Within r2SCAN, Mn₃Al₂₂C₁₄ (space group P2/c) (remark: the magnetic order is undecided) is found to have a largest site-resolved magnetic moment of 3.26 μB, a Js of 0.22 T, an absolute DOS spin polarization at EF of 37 % and an energy of the lowest non-ferromagnetic order relative to the ferromagnetic state of 0.0 meV per magnetic atom.
triiron nitride (space group C222₁) was studied in r2SCAN, where its largest site-resolved magnetic moment equals 2.55 μB, its Js equals 0.00 T, its absolute DOS spin polarization at EF equals 0.00 % and its energy of the lowest non-ferromagnetic order relative to the ferromagnetic state equals -28 meV per magnetic atom. As measured, Fe3N (P6322) has an ordered moment of 2 μB (powder, for Fe, SQUID magnetometry). As measured, Fe3N (ε, P6322) has a saturation magnetisation of 1.407 T (298 K).
Ta₅Fe₆GeSb₄ (space group R3m) was studied in r2SCAN, where its largest site-resolved magnetic moment equals 2.01 μB, its Js equals 0.04 T, its absolute DOS spin polarization at EF equals 0.00 % and its energy of the lowest non-ferromagnetic order relative to the ferromagnetic state equals -43 meV per magnetic atom.
Sr₂LaMgIr (space group P4/mmm) was studied in r2SCAN (remark: the magnetic order is undecided), where its largest site-resolved magnetic moment equals 0.04 μB, its Js equals 0.03 T and its absolute DOS spin polarization at EF equals 2 %.
Sc₂TcCo (space group Fm3̄m) was studied in r2SCAN+rVV10, where its largest site-resolved magnetic moment equals 1.33 μB, its Js equals 0.00 T, its absolute DOS spin polarization at EF equals 0.00 % and its energy of the lowest non-ferromagnetic order relative to the ferromagnetic state equals -161 meV per magnetic atom.
Within r2SCAN, LiCrV2S4 (space group P3m1) (remark: the magnetic order is undecided) is found to have a largest site-resolved magnetic moment of 2.79 μB and a Js of 0.00 T.
Ti₂Be₃Ge (space group P6₃/mmc) was studied in r2SCAN (remark: the magnetic order is undecided), where its largest site-resolved magnetic moment equals 0.65 μB, its Js equals 0.28 T, its absolute DOS spin polarization at EF equals 45 % and its energy of the lowest non-ferromagnetic order relative to the ferromagnetic state equals 4 meV per magnetic atom.
Mg₃Mn₅O₄(BO₃)₄ (space group P1) was studied in r2SCAN+U (remark: the magnetic order is undecided), where its largest site-resolved magnetic moment equals 4.08 μB, its Js equals 0.21 T and its energy of the lowest non-ferromagnetic order relative to the ferromagnetic state equals -23 meV per magnetic atom.
Within r2SCAN, Ba2BiIrO6 (space group C2/m) (remark: the magnetic order is undecided) is found to have a largest site-resolved magnetic moment of 0.84 μB and a Js of 0.00 T.
Within r2SCAN+U, Mn₇RuO₁₆ (space group Cmmm) (remark: the magnetic order is undecided) is found to have a largest site-resolved magnetic moment of 2.57 μB, a Js of 0.05 T and an absolute DOS spin polarization at EF of 92 %.
Li₃UF₆ (space group C2/m) was studied in r2SCAN+U (remark: the magnetic order is undecided), where its largest site-resolved magnetic moment equals 2.55 μB, its Js equals 0.33 T and its energy of the lowest non-ferromagnetic order relative to the ferromagnetic state equals 0.0 meV per magnetic atom.
MgNi₃O₄ (space group Pm3̄m) was studied in HSEsol, where its largest site-resolved magnetic moment equals 1.65 μB, its Js equals 0.00 T and its energy of the lowest non-ferromagnetic order relative to the ferromagnetic state equals -135 meV per magnetic atom.
Within r2SCAN+U+rVV10, KCoO₂ (space group Pbca) is found to have a largest site-resolved magnetic moment of 2.71 μB, a Js of 0.00 T and an energy of the lowest non-ferromagnetic order relative to the ferromagnetic state of -257 meV per magnetic atom.
Within r2SCAN+D4, Y₂TaC₂ (space group P3̄m1) is found to have a largest site-resolved magnetic moment of 0.02 μB, a Js of 0.03 T and an absolute DOS spin polarization at EF of 18 %.
K₆Cu₅O₆ (space group Cmmm) was studied in r2SCAN+U (remark: the magnetic order is undecided), where its largest site-resolved magnetic moment equals 0.34 μB, its Js equals 0.03 T, its absolute DOS spin polarization at EF equals 74 % and its energy of the lowest non-ferromagnetic order relative to the ferromagnetic state equals 0.0 meV per magnetic atom.
Sm3InS (space group Pnma) was studied in r2SCAN+rVV10 (remark: 4f moments left out; the magnetic order is undecided), where its largest site-resolved magnetic moment equals 0.10 μB, its Js equals 0.08 T and its absolute DOS spin polarization at EF equals 19 %.
Within r2SCAN+U, Nd₃Ni₂TaO₉ (space group P2₁/c) (remark: 4f moments left out) is found to have a largest site-resolved magnetic moment of 1.66 μB, a Js of 0.00 T and an energy of the lowest non-ferromagnetic order relative to the ferromagnetic state of -58.6 meV per magnetic atom.
Within r2SCAN+U, MgV₃O₇ (space group Pmmn) (remark: the magnetic order is undecided) is found to have a largest site-resolved magnetic moment of 0.71 μB, a Js of 0.09 T and an energy of the lowest non-ferromagnetic order relative to the ferromagnetic state of -1 meV per magnetic atom.
Sm₄Cu₃MoO₁₂ (space group P2₁/m) was studied in r2SCAN+U (remark: 4f moments left out), where its largest site-resolved magnetic moment equals 0.65 μB, its Js equals 0.00 T and its energy of the lowest non-ferromagnetic order relative to the ferromagnetic state equals -30 meV per magnetic atom.
Within r2SCAN+U, SrCrF₄ (space group I4/mcm) (remark: the magnetic order is undecided) is found to have a largest site-resolved magnetic moment of 3.07 μB, a Js of 0.53 T and an energy of the lowest non-ferromagnetic order relative to the ferromagnetic state of 0.0 meV per magnetic atom.
Within r2SCAN+U, Ca₂FeMo₃O₁₂ (space group C2/c) is found to have a largest site-resolved magnetic moment of 3.63 μB and a Js of 0.00 T.
Within r2SCAN, Ti₃CdO (space group Pm3̄m) is found to have a largest site-resolved magnetic moment of 0.51 μB, a Js of 0.00 T, an absolute DOS spin polarization at EF of 0.00 % and an energy of the lowest non-ferromagnetic order relative to the ferromagnetic state of -9 meV per magnetic atom.
In₂VTe₄ (space group P3̄m1) was studied in r2SCAN+rVV10 (remark: the magnetic order is undecided), where its largest site-resolved magnetic moment equals 2.60 μB, its Js equals 0.00 T and its energy of the lowest non-ferromagnetic order relative to the ferromagnetic state equals -1 meV per magnetic atom.
Within r2SCAN, La₂Bi₂O₇ (space group Fd3̄m) (remark: the magnetic order is undecided) is found to have a largest site-resolved magnetic moment of 0.05 μB, a Js of 0.03 T and an absolute DOS spin polarization at EF of 33 %.
Within r2SCAN, ZrTi₂ (space group P6/mmm) is found to have a largest site-resolved magnetic moment of 0.78 μB, a Js of 0.00 T, an absolute DOS spin polarization at EF of 0.00 % and an energy of the lowest non-ferromagnetic order relative to the ferromagnetic state of -17 meV per magnetic atom.
LuMn₄CuBe₉As₁₀ (space group Cm) was studied in r2SCAN, where its largest site-resolved magnetic moment equals 4.34 μB, its Js equals 0.00 T and its energy of the lowest non-ferromagnetic order relative to the ferromagnetic state equals -35 meV per magnetic atom.
Within r2SCAN+rVV10, Ba₃O₂ (space group P4/nmm) (remark: the magnetic order is undecided) is found to have a largest site-resolved magnetic moment of 0.01 μB, a Js of 0.01 T and an absolute DOS spin polarization at EF of 9 %.
Gd₂Ni₂O₇ (space group Fd3̄m) was studied in r2SCAN (remark: the magnetic order is undecided), where its largest site-resolved magnetic moment equals 6.78 μB, its Js equals 0.00 T and its energy of the lowest non-ferromagnetic order relative to the ferromagnetic state equals -3 meV per magnetic atom.
vanadium(II) oxide (space group P6₃/mmc) was studied in r2SCAN, where its largest site-resolved magnetic moment equals 1.97 μB, its Js equals 0.00 T and its energy of the lowest non-ferromagnetic order relative to the ferromagnetic state equals -500 meV per magnetic atom.
ferric iodate (space group P6₃) was studied in r2SCAN+U, where its largest site-resolved magnetic moment equals 4.03 μB, its Js equals 0.00 T and its energy of the lowest non-ferromagnetic order relative to the ferromagnetic state equals -6 meV per magnetic atom. In experiments on Fe(IO3)3 (P63), the ordered moment is 4.08 μB (for Fe, 1.6 K, neutron powder diffraction).
Ba₂Ir₃O₉ (space group I23) was studied in r2SCAN, where its largest site-resolved magnetic moment equals 0.42 μB, its Js equals 0.00 T, its absolute DOS spin polarization at EF equals 0.00 % and its energy of the lowest non-ferromagnetic order relative to the ferromagnetic state equals -9 meV per magnetic atom.
K₄HgNiO₄ (space group I4₁/amd) was studied in r2SCAN+U, where its largest site-resolved magnetic moment equals 1.35 μB, its Js equals 0.00 T and its energy of the lowest non-ferromagnetic order relative to the ferromagnetic state equals -1 meV per magnetic atom.